First-principles data

When La2CoO4 (Cmce) (ISPIN = 1) is calculated with DFT (PBEsol), the cell volume per atom is 13 Å3/atom. When La2CoO4 (Cmce) is measured, the volume is 13.50 Å³/atom (diffraction).